OFR2 run on Cd2 Zr1 (Fddd) finished: volume = 21 Å³/atom
r²SCAN run on antiperovskite Ca3SnO (Pm-3m) finished: volume = 22 Å³/atom; vs measured: volume 22.59 Å³/atom (diffraction)
PET-OMAD-S (machine-learned potential) run on ordered NbW0.5Mo0.5 (F-43m) finished: volume = 16 Å³/atom
r²SCAN run on Mg1 P1 Sb3 Si2 Zn1 (P1), uniaxially strained by +0.8% along [001] finished: volume = 26 Å³/atom